vdW-DF-C09 run on TiNi₂Sn (space group Fm-3m) finished: electronic density of states near the Fermi level (within about 0.2 eV) = 0.657 states/eV per atom, average electron speed at the Fermi level = 3.096 10⁵ m/s
HSE06@PBE run on WMo₃Se₂Te₆ (space group P3m1), +3% strain applied along the [1-100] axis (remark: doubtful: the step to a band edge, which was taken from another method's bands, may not hold here) finished: calculated Eg^dir = 1.156 eV
LDA run on GaAlAs2 (space group Pmn21) finished: volume = 22.3 Å³ per atom
rev-vdW-DF2 run on Sn2PtS5Se (space group P3m1) finished: cell parameter a = 3.675 Å, c-axis length = 16.82 Å, D_calc = 5.668 g/cm^3, average nearest-neighbor distance = 2.548 Å
PBE0@PBE run on 10H-ZnS (space group P63mc), -1.5% uniaxial strain along [11-20] finished: calculated band gap = 4.05 eV [measured: unstrained ZnS (phase not stated): band gap 3.67 eV (bulk)]
SevenNet-l3i5 (machine-learned potential) run on La2ScInO6 (space group Fm-3m) finished: formation energy = -2.77 eV atom⁻¹
PBE+D3 run on In₂Ga₃N₅ (space group R3m), +2% equibiaxial strain in (0001) finished: calculated band gap = 0.33 eV [measured: In2Ga3N5 (alloy, P63mc): band gap 2.05 eV (film, optical transmission)]
PBEsol run on Sr₄Bi₂O (space group I4/mmm) finished: volume = 30.8 Å³ per atom
LDA run on 1T-SnSe2 (space group P-3m1), -1.5% uniaxial strain along [1-100] finished: volume = 24.4 Å³ per atom [measured: unstrained SnSe2 (P-3m1): volume 25.73 Å³/atom (diffraction)]
PBE run on NbTa₂O₆ (space group P-3m1), +1.2% equibiaxial strain in (0001) finished: calculated band gap = 0.00 eV
PBE+D3(BJ) run on B1 CsI, +3% equibiaxial strain in (001) finished: lowest q = 0 optical phonon frequency ν_opt (minus sign if imaginary) = 48.71 cm^-1
PBE+D3(BJ) run on In8TeSSe6 (space group R3m), -3% biaxial strain in the (0001) plane, other dimensions held finished: calculated Eg^dir = 0.738 eV
SevenNet-l3i5 (machine-learned potential) run on AuScO₃ (space group C2/c) (remark: without LO-TO splitting) finished: highest optical phonon frequency at Γ = 590 cm^-1
PBE run on HgZnO2 (space group Cmmm) finished: cell parameter a = 8.051 Å, length of lattice vector b = 9.286 Å, c-axis length = 3.393 Å, D_calc = 7.803 g/cm^3, average nearest-neighbor distance = 2.062 Å, minimum first-shell distance around Zn = 1.983 Å
PBE run on pyrite-type NiAs2 (space group Pa-3) finished: electronic density of states near the Fermi level (within about 0.4 eV) = 0.319 states/eV per atom
PBEsol run on VTaCSi (space group R3m), +2.4% biaxial strain in the (0001) plane finished: electronic density of states near the Fermi level (within about 0.2 eV) = 0.837 states/eV per atom, average electron speed at the Fermi level = 3.590 10⁵ m/s
MACE-MPA-0 (machine-learned potential) run on MgGeZnO₃ (space group P3m1) finished: lowest q = 0 optical phonon frequency ν_opt (minus sign if imaginary) = 37.59 cm^-1
GFN1-xTB (tight binding) run on TiO2 (space group P3121), -0.5% uniaxial strain along [11-20] finished: volume = 17.0 Å³ per atom [measured: unstrained TiO2 (P42/mnm): volume 10.39 Å³/atom (300 K, diffraction)]
LDA run on SrFe₂ZrO₆ (space group P4/mmm), under an applied pressure of 3 GPa finished: volume = 9.7 Å³ per atom
r2SCAN run on GeSi₉C₄ (space group Cm), +1.5% equibiaxial strain in (100) finished: calculated band gap = 0.00 eV
PBE+D4 run on CsLi2Sb (space group Fm-3m) finished: formation energy = -0.30 eV atom⁻¹
SevenNet-l3i5 (machine-learned potential) run on Sn₆SiO₈ (space group P6₃mc), -2.4% equibiaxial strain in (0001) finished: strain energy per atom = 5.094 meV/atom, direction-averaged in-plane stress σip (positive for tension) = -1.888 GPa
PET-OMAD-S+D3(BJ) (machine-learned potential) run on rock-salt AgCl (space group Fm-3m), started as rocksalt finished: volume = 19.3 Å³ per atom [measured: volume 21.33 Å³/atom (diffraction)]
MACE-MPA-0 (machine-learned potential) run on Zr2N2O (space group I4/mmm) (remark: without LO-TO splitting) finished: highest optical phonon frequency at Γ = 686 cm^-1